Na2Cu2(P2O7)F2 (C2/c): theory against experiment

### Volume
| source | value | notes |
|---|---|---|
| r²SCAN | 11.59 Å³/atom | calculated |
| r2SCAN+U | 11.61 Å³/atom | calculated |
| expt. | 11.61 Å³/atom | 120 K, diffraction |